Calculated properties

SevenNet-0 (machine-learned potential) predicts that WC-type niobium nitride has a bulk modulus K of 316 GPa. In the lab, NbN (hexagonal epsilon, P63/mmc) shows a bulk modulus of 373 GPa (ceramic, 300 K, ultrasonic measurements).
r2SCAN+rVV10 predicts that Mo$_3$Nb$_2$W$_2$ in R3m (under 20 GPa pressure) has a density of electronic states g(E) within roughly 0.2 eV on either side of the Fermi level of 0.710 states/eV per atom.
optB88-vdW gives Pt$_5$SSe$_6$Te$_3$ in P3m1 ((0001) biaxial strain, ε = +1%) a density of electronic states g(E) within roughly 0.4 eV on either side of the Fermi level of 0.345 states/eV per atom.
DFT-PBEsol gives N$_6$Nb$_2$Ti$_3$W in Cmmm a lattice parameter a of 4.280 Å, a cell length b of 12.87 Å, a c lattice constant of 4.286 Å, a calculated density of 8.405 g/cc and an avg. NN distance r$_{NN}$ of 2.136 Å.
MACE-MPA-0+D3(BJ) (machine-learned potential) predicts that AlOCl in Pmmn (+1% uniaxial strain along [100]) has a lowest optical phonon frequency at Γ (imaginary shown as negative) of 112.4 cm^-1.
revTPSS gives ordered Ge$_{0.9}$Si$_{0.1}$ in R3m (remark: doubtful: it includes the strain energy of another functional's geometry) an E$_{form}$ of 0.02 eV atom⁻¹.
MACE-MPA-0 (machine-learned potential) gives MoSi$_4$Ti$_2$Zr in Pm (uniaxial [100] strain of +3.6%) a volume per atom of 15.6 A^3/atom.
DFT-PBEsol predicts that Zn4S3Se in Pm has a calculated density of 4.538 g/cc, an avg. NN distance r$_{NN}$ of 2.334 Å, a lattice parameter a of 9.135 Å, a cell length b of 3.831 Å, a c lattice constant of 9.144 Å and a lattice angle β of the conventional cell of 93.03 °.
PBEsol+U gives emplectite (BiCuS$_2$) a CBM effective mass of 0.43 m0.
DFT (LDA) gives As$_3$SSe$_2$ in P$\bar{3}$m1 (under 5 GPa pressure) a volume per atom of 19.1 A^3/atom.
LAK predicts that C$_5$Mo$_6$ in C2/m ((001) biaxial strain, ε = -0.8%) has a density of electronic states g(E) within roughly 0.4 eV on either side of the Fermi level of 0.581 states/eV per atom, a strain energy per atom of 1.387 meV atom⁻¹ and an average in-plane stress (σ$_{xx}$ + σ$_{yy}$)/2 (tensile > 0) of -2.501 GPa.
DFT-PBE predicts that bcc potassium (under 4 GPa pressure) has a density of electronic states g(E) within roughly 0.2 eV on either side of the Fermi level of 0.684 states/eV per atom, an average v$_F$ of 7.767 10⁵ m/s, an isotropically averaged Drude plasma energy of 4.799 eV and a ⟨ρλ⟩ (orientational average) of 16.50 10⁻¹⁶ Ω m². Experiment gives K (bcc, Im-3m) at ambient pressure a plasma energy of 3.72 eV (optical).
r2SCAN+rVV10 gives Co$_4$CuNi$_3$ in Pmmm (remark: doubtful: it includes the strain energy of another functional's geometry) an E$_{form}$ of 0.05 eV atom⁻¹.
DFT-PBEsol predicts that C11b CuHf$_2$ has a ρλ figure of merit for basal-plane transport of 14.95 10⁻¹⁶ Ω m² and a ρλ along the c-axis of 23.03 10⁻¹⁶ Ω m².
MACE-MPA-0 (machine-learned potential) predicts that titanium phosphide in P$\bar{6}$m2 has a total energy with respect to the P63/mmc structure of 48.24 meV atom⁻¹.
vdW-DF gives S$_{10}$Sn$_4$Zr in P$\bar{3}$m1 ((0001) biaxial strain, ε = -0.8%) a volume per atom of 25.3 A^3/atom.